Computed values

Crystal, Symmetry, Case, Functional, Remark, Result, experimental value
rhombohedral Au₂CdHfSn₂(112̄0), #160, 4.6 Å thick layer, revPBE, doubtful, DOS within ~0.2 eV of EF 0.367 states/eV per atom, -
wurtzite GaN, P63mc, "(11-20) surface, 4.8 Å film", WC, doubtful: it includes the strain energy of another functional's geometry, E_surf 2.02 J/m2, -
TiPtSe2Te2, P3m1, -, PBE, -, DOS within ~0.2 eV of EF 0.365 states/eV per atom, -
cubic TaAl₁₂(001), #204, 3.8 Å thick layer, r²SCAN, -, calculated VBM–CBM gap 0.00 eV, -
TiCo2NiSi5, Imm2, -, PBE, -, DOS within ~0.4 eV of EF 0.390 states/eV per atom, -
rhombohedral sodium bismuth sulfide (NaBiS₂), #166, "(112̄0)-oriented surface, 16.1 Å thick layer", HSE06, -, calculated minimum vertical band gap 2.230 eV, "NaBiS2 (alloy, Fm-3m): band gap 1.4 eV (nanostructure, optical absorption)"
rutile germanium dioxide(001), -, 4.3 Å thick layer, HSE06@PBE, -, electron affinity χ 6.14 eV, -
trigonal SiGe, #156, "neutral germanium vacancy (V_Ge) (next to 4 Ge), 24-site supercell, μ_Ge at the Ge-rich limit", PBE, doubtful, formation energy E_f 2.24 eV, -
SnGeO4, P-421m, "Bi substituting for Sn, 1 in 4", SevenNet-l3i5+D3(BJ) (machine-learned potential), -, ΔE_sub 2.81 eV, -
monoclinic Hf₂Zr₄C₃N₃(100), #12, 4.9 Å thick layer, PBE, -, DOS within ~0.2 eV of EF 0.463 states/eV per atom, -
Fe2Co2PtNi, P4/mmm, "(110) surface, 8.2 Å film", PBE, -, work function Φ 4.82 eV, -
rhombohedral AgP₂BiSe₆, #148, "free-standing 2D crystal, layer count 1", PBE+D3(BJ), -, avg. NN distance rNN 2.336 Å; distance between the outermost atomic planes 3.579 Å; lattice constant a 6.628 Å, -
trigonal lanthanum yttrium oxide (LaYO₃), #164, "(112̄0)-oriented surface, 3.8 Å thick layer", r²SCAN, -, electron affinity χ 1.23 eV, -
monoclinic Mg₂ZnCd₂O₅, #8, -, LDA, -, formation enthalpy -1.84 eV per atom, -
trigonal Al₃As₂Sb, #156, -, PBE, -, bulk modulus 59 GPa, -
MgCd2S3, P63mc, "Hg substituting for Cd (site 2 of 2), 1 in 12", r²SCAN, -, lattice constant a 4.118 Å; unit-cell edge length c 20.05 Å; ⟨d⟩ from the doped site to its 4 NNs 2.563 Å; relative variation of the volume per atom 0.146 %, -